GGA-PBEsol gives InSr3O (Pm-3m, cubic) ((001) plane strained biaxially by +2%) a ρ × λ parallel to the c axis of 16.85 10⁻¹⁶ Ω m², a ΔE vs. the undeformed cell of 1.613 meV/atom and a mean in-plane stress σ∥ (positive = tensile) of 0.606 GPa.

r2SCAN meta-GGA gives Pd2Ti (I4/mmm, tetragonal) (ε_[001] = -2%, uniaxial) a mean ε_trans of 0.747 %.

MEAM (force field) predicts that L10 CoPt (P4/mmm) (-2% uniaxial strain along [001]) has a volume per atom of 13 Å³ per atom. Experimentally, unstrained CoPt (P4/mmm) has a volume of 13.34 Å³/atom (diffraction).

HSE12 gives B2 AlIr a density of states N(E) averaged over approximately EF ± 0.2 eV of 0.126 states/eV per atom.

r2SCAN meta-GGA predicts that RaP2O6 (P-31m, trigonal) has a volume per atom of 12 Å³ per atom.

PET-OMat-S (machine-learned potential) predicts that RuLa2Ca2 (P4/mmm, tetragonal) (remark: without LO-TO splitting) has an ω_max(Γ) of 192 1/cm.

PBEsol+D3 gives Ag3LiNa2C6 (R32, rhombohedral) a theoretical direct band gap of 2.185 eV.

r2SCAN meta-GGA gives ZnHgCd2S4 (Pmm2, orthorhombic) a theoretical energy band gap of 1.1 eV.